Mg2CdZnS4 (space group P4/mmm, No. 123) was studied in SevenNet-l3i5 (machine-learned potential), where its lowest optical phonon at the zone centre (negative if imaginary) equals -82.35 cm⁻¹.
Within DFT (r2SCAN), WMn2Sn (space group Fm-3m, No. 225) is found to have a volume of 13.9 Å³/atom. Experiment gives it a volume of 15.75 Å³/atom (diffraction).
Within DFT (PBE), CuAu-ordered AlGaN2 (space group P-4m2) (remark: without LO-TO splitting) is found to have a highest zone-center phonon frequency of 671 cm-1.
Within PW91, FeCo3PdNi3 (space group P-4m2) (-1.2% uniaxial strain along [001]) is found to have a net magnetic moment of 1.21 μB/atom.
Within GFN1-xTB (tight binding), diamond-cubic Ge is found to have a volume of 24.4 Å³/atom. When it is measured, the volume is 22.64 Å³/atom (298 K, diffraction).
Within DFT (LDA), In2AlAsSb2 (space group P3m1) (+3% biaxial strain in the (0001) plane) is found to have a volume of 31.1 Å³/atom.
cubic Laves phase MgZn2 was studied in revPBE (remark: without LO-TO splitting), where its highest zone-center phonon frequency equals 281 cm-1.
GdCr6Ga6 (space group Immm, No. 71) was studied in PBE+U, where its net magnetic moment equals 0.52 μB/atom.
ZrNbSi2 (space group Pmmm, No. 47) was studied in DFT (PBEsol), where its density equals 6.071 g/cm³, its mean distance to the nearest neighbour equals 2.657 Å, its lattice constant a equals 3.705 Å, its lattice constant b equals 3.809 Å, its lattice constant c equals 4.658 Å and its mean distance from the Nb site to its 12 nearest neighbours equals 2.880 Å.
Within PET-OMat-S (machine-learned potential), PdFe (space group Pm-3m, No. 221) (remark: not the ground state; without LO-TO splitting) is found to have a highest zone-center phonon frequency of 179 cm-1.
B2 ZrRu (space group Pm-3m, No. 221) was studied in DFT (PBE), where its volume equals 17.5 Å³/atom. When it is measured, the volume is 17.21 Å³/atom (diffraction).
Ba2ZrTiO6 (space group P4/mmm) (+1% uniaxial strain along [001]) was studied in hybrid DFT (HSE06), where its computed smallest direct gap equals 3.754 eV.
Within WC, BiRuO3 (space group R3c, No. 161) (uniaxial strain ∥ [0001]: -0.75%) is found to have a density of states within about 0.2 eV of the Fermi level of 0.682 states/eV per atom.
Ba2Bi2Te5 (space group P-3m1, No. 164) (at the lattice parameters of Pb2Bi2Te5) was studied in rVV10, where its density of states within about 0.2 eV of the Fermi level equals 1.162 states/eV per atom.
Within DFT (PBE), CsLiSO4 (space group P6_3, No. 173) is found to have a volume of 17.0 Å³/atom. In the lab, CsLiSO4 (Pnma) shows a volume of 16.25 Å³/atom (diffraction).
Within MACE-MPA-0 (machine-learned potential), Sc2PbSnO6 (space group R-3, No. 148) is found to have a bulk modulus of 128 GPa.
HfSSe (space group P3m1, No. 156) (-3.6% equibiaxial strain in (0001)) was studied in rev-vdW-DF2, where its volume equals 22.3 Å³/atom.
Within DFT (PBEsol), Cs2GeCl3I3 (space group R3m, No. 160) (remark: doubtful: the gap is so narrow that the bands may be inverted) is found to have a hole mass (harmonic mean over directions) of 0.374 m_e.
ordered Sc0.75Al0.25N (space group Pm, No. 6) was studied in PET-OMAD-S (machine-learned potential), where its volume equals 12.4 Å³/atom.
Within PBE+D4, Rb2TeO3 (space group C2/m, No. 12) is found to have a computed band gap of 3.54 eV.
Within DFT (PBE), NaSr3BiO6 (space group R-3c, No. 167) (uniaxial ε_[1-100] = +2.4%, ε⊥ = 0) (remark: doubtful) is found to have a hole mass (harmonic mean over directions) of 2.633 m_e.
Ag3Zn3Ge2 (space group Pmm2, No. 25) was studied in DFT (PBE), where its volume equals 17.2 Å³/atom.
BaAl2HfO6 (space group P4/mmm, No. 123) was studied in MACE-MPA-0+D3(BJ) (machine-learned potential), where its volume equals 10.6 Å³/atom.
Hf2W (space group Cmmm, No. 65) (uniaxial strain ∥ [010]: +2.4%) was studied in DFT (PBE), where its computed band gap equals 0.00 eV.
Within PET-OMAD-S (machine-learned potential), ordered Cd0.75Zn0.25Te (space group P3m1, No. 156) is found to have a bulk modulus of 42 GPa.
perovskite CaMnO3 (space group Pnma, No. 62) (ferromagnetic (001) planes stacked antiferromagnetically) was studied in mBJ, where its net magnetic moment equals 0.00 μB/atom.
Within DFT (PBE), SnSiGe2 (space group P-4m2) (+3.6% uniaxial strain along [001]) is found to have a computed band gap of 0.00 eV.
InGa2Al3N6 (space group P3m1, No. 156) (-2.4% equibiaxial strain in (10-10)) was studied in PBE0, where its computed band gap equals 3.23 eV.
MnFePt3Ni3 (space group P-4m2, No. 115) was studied in vdW-DF2, where its net magnetic moment equals 1.26 μB/atom.
Within MACE-MPA-0 (machine-learned potential), BaSrNb2O6 (space group P4/mmm, No. 123) is found to have a shear modulus (Hill average) of 72.51 GPa, a Young's modulus (Hill average) of 189.4 GPa, an elastic constant C11 of 309.9 GPa, an elastic constant C12 of 90.96 GPa, an elastic constant C13 of 88.85 GPa and an elastic constant C33 of 307.7 GPa.
gamma-CuBr (space group F-43m, No. 216) (uniaxial strain ∥ [111]: +1%) was studied in optB86b-vdW, where its energy relative to the unstrained cell equals 0.281 meV/atom and its uniaxial stress, positive in tension equals 0.402 GPa.
alpha-Ge3N4 was studied in PBE0@PBE, where its computed band gap equals 4.67 eV.